{"formula": "TeSe₂", "sg": "R-3m", "xc": "DFT (r2SCAN)", "remark": "doubtful: it includes the strain energy of another functional's geometry", "energy relative to the C2 phase [meV/atom]": 20.93}
{"formula": "ZnZr", "sg": "P-3m1", "xc": "hybrid DFT (HSE06)", "cell volume per atom [Å^3/atom]": 20.1, "experiment": "ZnZr (Pm-3m): volume = 18.56 Å³/atom (diffraction)"}
{"formula": "K2Na2MgZn3P4", "sg": "Fmm2", "xc": "r2SCAN+D3(BJ)-ATM", "calculated band-gap energy [eV]": 1.34}
{"formula": "kullerudite (nickel diselenide)", "xc": "r2SCAN+rVV10", "cell volume per atom [Å^3/atom]": 17.6, "experiment": "NiSe2 (Pa-3): volume = 17.65 Å³/atom (diffraction)"}
{"formula": "Ga₂CO", "sg": "R-3m", "xc": "r2SCAN+rVV10", "calculated band-gap energy [eV]": 0.00}
{"formula": "Ag₂Au₂SnPbO₄", "sg": "C2", "case": "(001) in-plane biaxial strain of +1%, no out-of-plane cell relaxation", "xc": "DFT (PBEsol)", "remark": "without LO-TO splitting", "highest-frequency Γ mode without LO–TO splitting [cm-1]": 525}
{"formula": "MgAg₂SiTe₄", "sg": "I-42m", "case": "biaxially strained by -3% in the (100) plane", "xc": "MACE-MPA-0 (machine-learned potential)", "lowest zone-center optical phonon frequency (negative if imaginary) [cm-1]": 30.60}
{"formula": "Sc₅Ga₃N₈", "sg": "Pmmm", "xc": "PET-OMAD-S (machine-learned potential)", "incompressibility [GPa]": 203}
{"formula": "RbAgTiF₆", "sg": "P312", "case": "same cell size and shape as KAgTiF₆", "xc": "DD-RSH-CAM", "calculated band-gap energy [eV]": 8.77}
{"formula": "LiSbS₂", "sg": "Pnma", "xc": "rVV10", "E_form [eV per atom]": -0.83}
{"formula": "Zr₃B₄", "sg": "Immm", "xc": "r2SCAN+rVV10", "DOS near E_F (about ±0.4 eV) [states/eV per atom]": 0.419}
{"formula": "barium disilicide", "sg": "P4₃32", "xc": "hybrid DFT (HSE06)", "remark": "without LO-TO splitting", "highest-frequency Γ mode without LO–TO splitting [cm-1]": 367, "experiment": "BaSi2 (orthorhombic, Pnma): highest zone-centre phonon = 486 cm⁻¹ (film, Raman microscopy)"}
{"formula": "CoInSi", "sg": "P2₁/m", "xc": "MACE-MPA-0 (machine-learned potential)", "isotropic shear modulus μ (Hill approximation) [GPa]": 47.66, "polycrystalline Young's modulus (Hill) [GPa]": 123.5, "Hill-averaged Poisson ratio": 0.296, "v_L (polycrystal) [km/s]": 4.794, "shear sound speed (polycrystalline) [km/s]": 2.581, "θ_D from elastic constants [K]": 343.2}
{"formula": "MgBeZn2Te4", "sg": "R3m", "case": "-2.4% biaxial strain in the (10-10) plane", "xc": "DFT (PBEsol)", "lowest zone-center optical phonon frequency (negative if imaginary) [cm-1]": 27.85}
{"formula": "Na₃LiH₄S₄", "sg": "P1", "case": "same cell size and shape as Na₃LiH₄Se₄", "xc": "DD-PBE0", "calculated lowest direct band-gap energy E_dir [eV]": 6.046}
{"formula": "Ta3TiC4", "sg": "Pmmm", "xc": "DFT (PBEsol)", "ρ(300 K) [μΩ-cm]": 14.7}
{"formula": "Mg₂CdHgTe₄", "sg": "I-4", "xc": "BEEF-vdW", "θ_D from elastic constants [K]": 158.0}
{"formula": "SnMoS₂Se₂", "sg": "P3m1", "xc": "r2SCAN+rVV10", "DOS near E_F (about ±0.4 eV) [states/eV per atom]": 0.342}
{"formula": "L12 CoPt₃", "xc": "TM", "cell volume per atom [Å^3/atom]": 14.2, "experiment": "volume = 14.06 Å³/atom (diffraction)"}
{"formula": "EuAgTeF", "sg": "P4/nmm", "case": "same cell size and shape as EuAgSeF", "xc": "PBEsol+SOC", "total magnetic moment per atom [Bohr magnetons per atom]": 1.74}
{"formula": "SnSiS4", "sg": "I-4", "case": "on the lattice of GeSiS4", "xc": "GLLB-SC", "calculated lowest direct band-gap energy E_dir [eV]": 3.803}
{"formula": "Ti2Pt2GeC", "sg": "R3m", "xc": "DFT (r2SCAN)", "calculated band-gap energy [eV]": 0.82}
{"formula": "Ge₃SeS₅", "sg": "P3m1", "xc": "rVV10", "isotropic shear modulus μ (Hill approximation) [GPa]": 19.74, "polycrystalline Young's modulus (Hill) [GPa]": 50.86, "second-order elastic constant C11 [GPa]": 122.1, "second-order elastic constant C12 [GPa]": 46.29, "second-order elastic constant C13 [GPa]": 16.44, "second-order elastic constant C33 [GPa]": 35.52}
{"formula": "Cd₆ZrO₈", "sg": "Fm-3m", "xc": "r2SCAN+D3(BJ)", "remark": "doubtful", "ε_s": 15.6}
{"formula": "Pb₂AlTaO₆", "sg": "Fm-3m", "xc": "DFT (r2SCAN)", "remark": "without LO-TO splitting", "highest-frequency Γ mode without LO–TO splitting [cm-1]": 836}
{"formula": "CsSrH2F", "sg": "P4/mmm", "case": "+1% biaxial strain in the (001) plane", "xc": "DFT (r2SCAN)", "cell volume per atom [Å^3/atom]": 22.8}
{"formula": "Au2In", "sg": "I4/mmm", "xc": "DFT (PBEsol)", "E_form [eV per atom]": -0.16}
{"formula": "beryllium selenide", "sg": "P4₂/mnm", "case": "ε_[001] = +1%, uniaxial", "xc": "GFN1-xTB (tight binding)", "E_strain [meV/atom]": 0.950, "σ_uniaxial (tensile > 0) [GPa]": 1.678}
{"formula": "Cd₄HgSTe₄", "sg": "R3m", "xc": "PET-MAD-S 1.6+D3(BJ) (machine-learned potential)", "cell volume per atom [Å^3/atom]": 32.6}
{"formula": "Mo₂PtCo", "sg": "Pmm2", "xc": "DFT (r2SCAN)", "remark": "without LO-TO splitting", "highest-frequency Γ mode without LO–TO splitting [cm-1]": 247}
{"formula": "InGa₂BSb₄", "sg": "R3m", "xc": "MACE-MPA-0 (machine-learned potential)", "cell volume per atom [Å^3/atom]": 28.3}
{"formula": "VCuAl", "sg": "I4mm", "xc": "PET-OMAD-S (machine-learned potential)", "remark": "without LO-TO splitting", "highest-frequency Γ mode without LO–TO splitting [cm-1]": 330}